DFT results

SnGa4Se7 in Pc, [001] axis strained uniaxially by -1% by PBEsol -> conduction-band effective mass 0.24 m0
SiO2 (silicon dioxide) in Pna21, (001) biaxial strain, ε = -1.5% by SCAN -> conduction-band effective mass 0.53 m0 [experiment: SiO2 (amorphous): electron mass = 0.5 m_e (film, tunnelling effective mass, thermally grown thin oxide, Fowler-Nordheim tunnelling)]
Si3GeO8 in R-3, +3% biaxial strain in the (0001) plane by r2SCAN -> conduction-band effective mass 0.41 m0
CaH2O2, 2D form by LDA+U -> conduction-band effective mass 0.71 m0
H4NF in P63mc, (0001) biaxial strain, ε = +0.5% by LDA -> conduction-band effective mass 0.62 m0
Y2SiGeO7 in Cm by r2SCAN -> conduction-band effective mass 0.49 m0
cubic strontium titanium oxide, (001) biaxial strain, ε = -1% by r2SCAN -> conduction-band effective mass 0.61 m0 [experiment: SrTiO3 (Pm-3m): electron mass = 1.5 mₑ (a cyclotron mass, at a low temperature, by quantum oscillations, on electron-doped single crystals)]
Zn4TeSe3 in P-43m by PBE -> conduction-band effective mass 0.08 m0
K2SnCl6 (potassium hexachlorostannate(IV)) in P21/c, (010) biaxial strain, ε = +2.4% by r2SCAN -> conduction-band effective mass 0.79 m0
Lu4In4AlGaN10 in Pm by r2SCAN -> conduction-band effective mass 0.19 m0
PbGeTi2O6 in P4/mmm by PBEsol (remark: doubtful) -> conduction-band effective mass 0.64 m0
CaHgC2O6 in R-3 by PBEsol -> conduction-band effective mass 0.91 m0
TiO2 in P42/nmc, on the lattice of HfO2 by GLLB-SC -> conduction-band effective mass 1.00 m0 [experiment: unstrained TiO2 (anatase, I41/amd): electron mass = 1 m_e (approximate)]
GaAs (gallium(III) arsenide) by PW91 -> conduction-band effective mass 0.03 m0 [experiment: electron mass = 0.067 m_e (zinc blende, 0 K)]
W3MoS8 in Imm2, [100] axis strained uniaxially by +2% by vdW-DF-cx (remark: doubtful) -> conduction-band effective mass 0.60 m0
Sn2ZrSiO6 in Amm2 by PBEsol -> conduction-band effective mass 0.31 m0
TaIrO4 in P21/c by vdW-DF-cx (remark: doubtful: the gap is so narrow that the bands may be inverted) -> conduction-band effective mass 0.95 m0
Tl3GeF7 in P4/mbm, +1.6% (001) biaxial strain, out-of-plane dimension fixed by PBEsol -> conduction-band effective mass 0.50 m0
Hf3Si3N8 in R3 by PBE (remark: doubtful) -> conduction-band effective mass 1.01 m0
Si8CGe7 in C2, +1.5% biaxial strain in the (001) plane, other dimensions held by AM05 -> conduction-band effective mass 0.28 m0
ZrTiO4 (zirconium titanate) in Pmmn by revTPSS -> conduction-band effective mass 0.95 m0
BaAl2ZrO6 in I-42m by PBE -> conduction-band effective mass 2.10 m0
PbBr2 (lead dibromide) in R-3m by GLLB-SC -> conduction-band effective mass 0.53 m0
Pb2ScNbO6 in P4/mmm, on the lattice of Ba2ScNbO6 by r2SCAN (remark: doubtful) -> conduction-band effective mass 0.48 m0
Cd2ZnSeTe2 in P3m1 by r²SCAN+rVV10 -> conduction-band effective mass 0.09 m0
HfZr3O8 in Pmm2, -3% biaxial strain in the (001) plane by PBEsol -> conduction-band effective mass 0.86 m0
Si3Ge3N8 in Pm, -2.25% (001) biaxial strain, out-of-plane dimension fixed by PBEsol -> conduction-band effective mass 0.40 m0
NaScTe2 in I4/mcm by LDA -> conduction-band effective mass 0.61 m0
PbZrO3 in Amm2, +1.6% biaxial strain in the (001) plane, other dimensions held by LAK -> conduction-band effective mass 0.38 m0
AgSbBr4, 2D form by PW91 -> conduction-band effective mass 0.42 m0
TiSiO4 (titanium orthosilicate) in P-3m1, at the lattice parameters of HfSiO4 by r2SCAN -> conduction-band effective mass 1.41 m0
bromargyrite (silver(I) bromide), (111) biaxial strain, ε = -0.5% by WC -> conduction-band effective mass 0.18 m0 [experiment: unstrained AgBr (Fm-3m): electron mass = 0.289 m_e (polaron mass, low temperature, cyclotron resonance)]